DFT results

[PET-OMAD-S (machine-learned potential)] Au2O3 (space group Fdd2): V/N = 13.0 Å3/atom [measured: volume 12.95 Å³/atom (diffraction)]
[HSE12s] F6HgNa3 (space group No. 146), under 16 GPa pressure: V/N = 11.3 Å3/atom
[vdW-DF-C09] rhombohedral barium titanate: V/N = 12.7 Å3/atom [measured: volume 12.84 Å³/atom (diffraction)]
[OFR2] B2NiY (space group No. 38), under 2 GPa pressure: V/N = 13.3 Å3/atom
[MS-B86bl] Hf2NZn (space group No. 166): V/N = 15.3 Å3/atom
[SCAN] As6BaCa3Sr2 (space group No. 155): V/N = 29.6 Å3/atom
[SCAN0] F6KLiZr (space group No. 149): V/N = 15.6 Å3/atom
[HSE06+D3(BJ)] H2InN (space group No. 160): V/N = 12.6 Å3/atom